triclinic InB3AsPSb2 (space group #1); HSE12; conduction-band effective mass 0.26 m_e
orthorhombic La3SbTe2 (space group #71); PET-OMAD-S (machine-learned potential); volume 33.0 Å3/atom
triclinic PN2F5 (space group #1); rVV10; conduction-band effective mass 2.14 m_e
tetragonal Ir3PtGe4 (space group #123); WC; electronic density of states near the Fermi level (within about 0.2 eV) 0.665 states/eV per atom
trigonal ordered MoS1.25Se0.75 (space group #156); rVV10; formation energy from the elements -0.82 eV atom⁻¹
monoclinic Cu2CoCrO4 (space group #12), +2.4% equibiaxial strain in (001); PBEsol+SOC; maximum site-projected spin moment 2.680 Bohr magnetons; largest single-atom μ_orb (magnitude) 0.029 Bohr magnetons
cubic KAg3ZrSe4 (space group #215), uniaxially strained by +1.6% along [110]; hybrid DFT (HSE06); calculated minimum vertical band gap 2.804 eV; energy relative to the unstrained structure 0.276 meV/atom; uniaxial stress (+ tensile, − compressive) 0.179 GPa
L21 TaNi2Al; AM05; electronic density of states near the Fermi level (within about 0.2 eV) 0.576 states/eV per atom; mean carrier speed at the Fermi energy 3.619 10⁵ m/s
trigonal HfTiSn2C4 (space group #156); MS0; directionally averaged hole effective mass (harmonic mean) 0.479 m_e
TiRu2Sn (space group Fm-3m), on the lattice of ZrRu2Sn; optPBE-vdW; electronic density of states near the Fermi level (within about 0.2 eV) 0.218 states/eV per atom; mean carrier speed at the Fermi energy 1.733 10⁵ m/s
BaCa2LaCu (space group P4/mmm); MS-B86bl (remark: doubtful: it includes the strain energy of another functional's geometry); formation energy from the elements 0.04 eV atom⁻¹
cubic YScPd2 (space group #225); DFT (PBEsol) (remark: doubtful: two programs disagree under PBEsol); e-ph coupling constant 0.401
cubic Pd3In (space group #221); hybrid DFT (HSE06); mean carrier speed at the Fermi energy 5.233 10⁵ m/s
tetragonal Ga4NAs2Sb (space group #121); PET-OMat-S (machine-learned potential); polycrystalline shear modulus in the Voigt-Reuss-Hill approximation 44.01 GPa; isotropic Young's modulus in the Voigt–Reuss–Hill (VRH) scheme 109.3 GPa; elastic stiffness coefficient c11 114.1 GPa; elastic stiffness coefficient c12 47.42 GPa; elastic stiffness coefficient c13 51.18 GPa; elastic stiffness coefficient c33 107.0 GPa
orthorhombic ZnV2O6 (space group #38), 4 GPa; DFT (r2SCAN) (remark: without LO-TO splitting); ω_max(Γ) 1076 cm^-1 [experiment: ZnV2O6 (C2/m) at ambient pressure: highest zone-centre phonon 914 cm⁻¹ (powder, Raman)]
Be2Cd2STe3 (space group P-4m2); DFT (r2SCAN); conduction-band effective mass 0.16 m_e
MgO, +2.4% equibiaxial strain in (110); DFT (PBEsol); calculated minimum vertical band gap 4.178 eV [experiment: unstrained MgO (Fm-3m): band gap 7.8 eV]
orthorhombic Ag2GeS2Te (space group #44); DFT (PBEsol); bulk modulus B 59 GPa
orthorhombic Co2Sn3Pb (space group #42), 4 GPa; HISS+SOC; calculated E_gap 0.00 eV
Ti2Ge5C7 (space group R3m); DFT (PBEsol); lowest Γ-point phonon frequency excluding acoustic modes (imaginary reported as negative) 52.13 cm^-1; direction-averaged optical dielectric constant 11.10; zero-frequency electronic refractive index (directional average) 3.331
B3 BeSe, +3.38% [001]/[110] shear strain; DFT (r2SCAN); energy relative to the unstrained structure 4.312 meV/atom; shear stress τ 2.369 GPa
trigonal BaRhO6I (space group #149), +6.75% [11-20]/[0001] shear strain; DFT (PBEsol); calculated minimum vertical band gap 1.531 eV
monoclinic Cs2LaBiSe4 (space group #10); PET-OMat-S (machine-learned potential); formation energy from the elements -1.29 eV atom⁻¹
monoclinic MgSc2HfN4 (space group #10), uniaxially strained by +3% along [100]; HISS+SOC; calculated E_gap 1.17 eV
trigonal Cd2HgS2Te (space group #156); DFT (r2SCAN); formation energy from the elements -0.51 eV atom⁻¹
tetragonal CaHfZrIr2 (space group #119); hybrid DFT (HSE06); calculated E_gap 0.00 eV
orthorhombic Ga2Al2N3P (space group #35), +0.5% equibiaxial strain in (001); DFT (PBEsol); volume 13.0 Å3/atom
Hf2ZrPt (space group P4/mmm); DFT (PBEsol) (remark: doubtful); intrinsic resistivity at 300 K 35.6 μΩ·cm
tetragonal TiPtRu2 (space group #123), with the lattice vectors of TiPtNi2; DFT (LDA); electronic density of states near the Fermi level (within about 0.2 eV) 0.871 states/eV per atom; mean carrier speed at the Fermi energy 4.767 10⁵ m/s
trigonal CsK2I3 (space group #164); DFT (r2SCAN); formation energy from the elements -1.84 eV atom⁻¹
orthorhombic CaCu2O4 (space group #53); r²SCAN+D4; calculated E_gap 1.11 eV
tetragonal NaLiTe (space group #129); PET-OMAD-S (machine-learned potential); lowest Γ-point phonon frequency excluding acoustic modes (imaginary reported as negative) 68.52 cm^-1; directionally averaged lattice thermal conductivity κ_L at 300 K 2.072 W/(m K); lattice thermal conductivity κ_⊥ (normal to c) at 300 K 2.218 W/(m K); c-axis lattice thermal conductivity at 300 K 1.782 W/(m K); average lattice thermal conductivity of the isotopically pure crystal at 300 K 2.140 W/(m K)